formula & space group & system & method & remark & result & lab value \\
\hline
Co$_5$AlIn$_2$ & I4/mmm & - & MACE-MPA-0 (machine-learned potential) & doubtful: the cell and its end members may not have kept one structure & alloy formation enthalpy from the Im$\bar{3}$m parent compounds Co$_5$Al$_3$ and Co$_5$In$_3$ 56.73 meV per atom & - \\
Sn2PtS3Se3 & P3m1 & - & rVV10 & - & average volume per atom 23.6 Å3/atom & - \\
TiTeHBr & R3m & - & r²SCAN+D3(BJ) & - & CBM effective mass 1.00 m_e & - \\
Ca$_3$CuAg$_2$ & P4/mmm & - & r2SCAN meta-GGA & - & ρ$_{ph}$(300 K) in the ab plane 13.06 μΩ cm; phonon-limited electrical resistivity ρ$_c$ at room temperature 12.57 μΩ cm; total EPC strength λ 0.413; electronic mean free path ℓ at room temperature 8.213 nm & - \\
RbIO$_3$ & R3m & at the lattice parameters of KIO$_3$ & r²SCAN+D3(BJ) & - & calculated band gap 2.92 eV & unstrained RbIO3 (R3m): band gap = 4.0 eV (powder) \\
Pd$_2$AuZn$_3$ & P4/mmm & - & DFT-LDA & - & electronic density of states near the Fermi level (within about 0.2 eV) 0.267 states/eV per atom & - \\
Mg$_2$VTaN$_4$ & P2/m & - & DFT (PBEsol) & - & E$_f$ -1.16 eV atom⁻¹ & - \\
VHfWC$_3$ & P$\bar{3}$m1 & - & PET-OMAD-S (machine-learned potential) & - & bulk modulus B 291 GPa & - \\
Sr$_2$AsI & R$\bar{3}$m & -1.5% strain applied along the [1$\bar{1}$00] axis & DD-PBE0+SOC & - & calculated smallest direct gap 2.615 eV & - \\
IrGe & P2$_1$3 & - & DFT-LDA & - & electronic density of states near the Fermi level (within about 0.2 eV) 0.174 states/eV per atom & - \\
SrNiAuZn$_2$ & Cmcm & - & MACE-MPA-0 (machine-learned potential) & - & lowest q = 0 optical phonon frequency ν$_{opt}$ (minus sign if imaginary) 44.54 cm^-1 & - \\
RhZnCu$_4$ & F$\bar{4}$3m & - & PET-MAD-S 1.6 (machine-learned potential) & - & average volume per atom 12.4 Å3/atom & - \\
BaAl$_2$PtSi & I4mm & - & PET-OMAD-S (machine-learned potential) & - & Voigt–Reuss–Hill shear modulus 39.61 GPa; Young's modulus (Voigt–Reuss–Hill average) 101.6 GPa; second-order elastic constant C$_{11}$ 117.5 GPa; second-order elastic constant C$_{12}$ 52.33 GPa; second-order elastic constant C$_{13}$ 58.56 GPa; second-order elastic constant C$_{33}$ 129.0 GPa & - \\
YNbN$_2$ & R$\bar{3}$m & - & optB88-vdW & - & electronic density of states near the Fermi level (within about 0.2 eV) 0.386 states/eV per atom; Fermi-surface average of v$_F$ 5.138 10⁵ m/s & - \\
LaFeF$_6$ & Fm$\bar{3}$m & - & CAM-B3LYP & without LO-TO splitting & maximum zone-center phonon frequency (no LO-TO splitting) 618 cm^-1 & - \\
In$_2$Al$_3$As$_3$P$_2$ & R3m & external pressure of 4.5 GPa & AM05 & - & calculated smallest direct gap 1.810 eV & - \\